tetragonal SmMn2Si2 (#139) by r2SCAN meta-GGA => Sm 5d partial density of states at the Fermi level per eV per Sm atom 0.50, Mn 3d partial density of states at the Fermi level per eV per Mn atom 0.99, Si 3p partial density of states at the Fermi level per eV per Si atom 0.25
tetragonal Pd2AuZn9 (#123) by r2SCAN meta-GGA => width of the hyperbolic frequency range 0.00 eV, mean ε2 over 800–2500 nm (interband only, no Drude term) 17
monoclinic Zr4CTe5 (#12) by r2SCAN+rVV10 => Bader partial charge averaged over Zr sites 1.68 e, Bader partial charge averaged over C sites -2.25 e, Bader partial charge averaged over Te sites -0.89 e
orthorhombic LaGdO3 (#62) by r2SCAN meta-GGA => maximum integrated spin magnetization within an atomic sphere 6.84 μB, avg. spin splitting (VBM − 1 eV to VBM) 0.015 eV, mean spin-splitting energy over the first 1 eV of the unoccupied bands 0.006 eV, min E(other magnetic orders) − min E(altermagnetic orders) 0.1 meV per magnetic atom
Pa4VO10 (R-3m) by r2SCAN meta-GGA => Pa 6d partial density of states at the Fermi level per eV per Pa atom 0.19, Pa 5f partial density of states at the Fermi level per eV per Pa atom 1.63, V 3d partial density of states at the Fermi level per eV per V atom 1.21, O 2p partial density of states at the Fermi level per eV per O atom 0.036
CdP2 (Pna21) by GW (G0W0@r2SCAN) => theoretical smallest direct gap 2.49 eV, quasiparticle weight at the valence band maximum 0.77, Z(CBM) 0.78, theoretical E_g (with SOC) 2.15 eV, theoretical direct band gap with SOC 2.48 eV; vs lab value: CdP2 (P43212): band gap 2.02 eV (single crystal, 293 K); CdP2 (phase not stated): band gap 2.02 eV
monoclinic MnV2O6 by r2SCAN+U => magnetization M 0.56 μ_B/atom
triclinic Ba2In2Sb2P (#2) by r2SCAN+rVV10 => unscreened Drude plasma energy 3.88 eV, smallest principal Drude plasma energy ħω_p 1.10 eV, lowest bulk plasmon energy 11.36 eV, solar-weighted absorptance of an optically thick sample 49 %, luminous transmittance of a 10 nm thick film 35 %, width of the hyperbolic frequency range 0.28 eV
tetragonal Ba5Zn2Sn (#140) by r2SCAN meta-GGA => E_form -0.36 eV per atom
monoclinic K2TlUCl8 (#10) by r2SCAN+U => effective hole mass 5° away from the [101] direction 0.60 m₀, effective hole mass 7° away from the [10−1] direction 6.5 m₀
monoclinic CaYb(CN2)I2 (#8) by r2SCAN with spin–orbit coupling => spin splitting of the valence band 43 meV, CB spin splitting 5 meV, spin-splitting coefficient α_CB 0.10 eV Å
hexagonal HoGa3 (#194) by r2SCAN meta-GGA => perceptual lightness L* 88, a* coordinate in CIELAB color space 0.00, b* 1, chroma (C*_ab) 2